Calculated properties

crystal, symmetry, case, theory, remark, result, measured
CdInAsTe, R3m, -, DFT (PBEsol), -, formation enthalpy -0.26 eV/atom, -
ZrTi2RuN4, R3m, -, PET-OMAD-S (machine-learned potential), -, compression modulus 260 GPa, -
YHfPtPd, F-43m, -, optB86b-vdW, -, formation enthalpy -0.89 eV/atom, -
Hg3SSe2, P3m1, under uniaxial strain of -2.4% in the [11-20] direction, r2SCAN meta-GGA, -, volume per atom 28.2 Å3/atom, -
NiNbTe, P3m1, -, r2SCAN+rVV10, -, lowest Γ-point phonon frequency excluding acoustic modes (imaginary reported as negative) 146.8 cm-1, -
Ba3Ca2Bi2O2, P-4m2, -, WC, -, calculated energy gap 0.30 eV, -
La4S2TeSeH4, C2/m, -, r2SCAN meta-GGA, -, formation enthalpy -1.73 eV/atom, -
Sn2Mn2S3Te, Pm, -, r2SCAN meta-GGA, doubtful, me* 0.73 m_0, -
W3Ge5As, C2, -, HSE06 hybrid DFT, -, calculated energy gap 0.00 eV, -
TiCu2Ir, Pmm2, -, DFT-LDA, doubtful: it includes the strain energy of another functional's geometry, formation enthalpy -0.30 eV/atom, -
BaHfAs2O8, C2/m, pressurized to 8 GPa, DFT (PBEsol), -, volume per atom 13.5 Å3/atom, -
ordered Si0.25Ge0.75O2, P-4, +2.4% isotropic strain within the (001) plane, r2SCAN meta-GGA, -, total energy per atom referenced to zero strain 2.136 meV per atom; average in-plane stress (tensile positive) 0.919 GPa, -
Mg6S5Se, C2/m, -, PET-OMAD-S (machine-learned potential), -, compression modulus 67 GPa, -
Ti2MoZr6N3, C2/m, "-3% uniaxial strain along [010], other dimensions held", DFT (PBEsol), -, "DOS within ~0.4 eV of EF 0.721 states/eV per atom; total energy per atom referenced to zero strain 9.353 meV per atom; σ (uniaxial, tension positive) -6.185 GPa", -
LaPdMnGe2, I-4m2, pressurized to 20 GPa, HSE06 hybrid DFT, -, DOS within ~0.2 eV of EF 0.215 states/eV per atom; spin polarisation of the electronic states near the Fermi level 18.84 %; maximum spin magnetic moment on a single atom 4.046 Bohr magnetons, -
B2 CoGa, -, -, r2SCAN meta-GGA, -, DOS within ~0.4 eV of EF 0.571 states/eV per atom, -
LiGaSi, P6_3/mmc, -, HSE06 hybrid DFT, -, volume per atom 18.8 Å3/atom, LiGaSi (F-43m): volume 18.83 Å³/atom (diffraction)
ordered Hf0.75Zr0.25O2, P-4m2, -0.75% isotropic strain within the (100) plane, TM, -, calculated min. direct gap 4.411 eV, -
TiSn2S3Se3, P3m1, -, B1WC, -, calculated min. direct gap 1.139 eV, -
high-pressure clinoenstatite (magnesium metasilicate), -, -, DFT (PBEsol), without LO-TO splitting, ω_max(Γ) 1047 cm-1, "MgSiO3 (R-3): highest zone-centre phonon 802 cm⁻¹ (powder, 293 K, Raman spectroscopy)"
AlB2PAs2, Imm2, -2% uniaxial strain along [010], PET-OMat-S (machine-learned potential), -, "total energy per atom referenced to zero strain 4.367 meV per atom; σ (uniaxial, tension positive) -4.337 GPa", -
Mg3STe2, P-3m1, -, HSE06 hybrid DFT, -, lowest Γ-point phonon frequency excluding acoustic modes (imaginary reported as negative) 66.03 cm-1, -
MgCd3S2Se2, R3m, -, DFT (PBEsol), -, Debye temperature derived from elastic moduli 211.8 K, -
GaAl2N2Sb, Cm, -, DFT-LDA, doubtful: it includes the strain energy of another functional's geometry, formation enthalpy -0.75 eV/atom, -
Ti5Si, R32, -, HSE12s, -, lowest Γ-point phonon frequency excluding acoustic modes (imaginary reported as negative) 126.7 cm-1, -
V6MoRh, Cmmm, -, PET-MAD-S 1.6 (machine-learned potential), -, Voigt–Reuss–Hill shear modulus 61.39 GPa; isotropic Young's modulus in the Voigt–Reuss–Hill (VRH) scheme 164.9 GPa; ν (Hill average) 0.344; aggregate compressional wave velocity VP 5.774 km s⁻¹; shear sound speed (polycrystalline) 2.818 km s⁻¹; Debye temperature derived from elastic moduli 395.4 K, -
Ni2Co3Pd, P-6m2, -, optB88-vdW, -, DOS within ~0.2 eV of EF 1.108 states/eV per atom; spin polarisation of the electronic states near the Fermi level -71.22 %; maximum spin magnetic moment on a single atom 1.754 Bohr magnetons, -
Ti4GaGe, P-6m2, fixed Ti4GaSn cell, r2SCAN meta-GGA, without LO-TO splitting, ω_max(Γ) 280 cm-1, -
SrAuZnGa, R3m, -, HSE06 hybrid DFT, -, volume per atom 24.2 Å3/atom, -
HfCu3S4, P-43m, -, HSE06 hybrid DFT, -, DOS within ~0.4 eV of EF 0.682 states/eV per atom, -
CuZn2AlS4, I-42m, -, PET-OMAD-S (machine-learned potential), -, elastic stiffness constant C44 47.36 GPa; ν (Hill average) 0.316; aggregate compressional wave velocity VP 5.687 km s⁻¹; shear sound speed (polycrystalline) 2.948 km s⁻¹; Debye temperature derived from elastic moduli 370.5 K, -
KN3, P4/mmm, -, PET-MAD-S 1.6 (machine-learned potential), without LO-TO splitting, ω_max(Γ) 2173 cm-1, "KN3 (I4/mcm): highest zone-centre phonon 2030 cm⁻¹ (powder, IR spectroscopy)"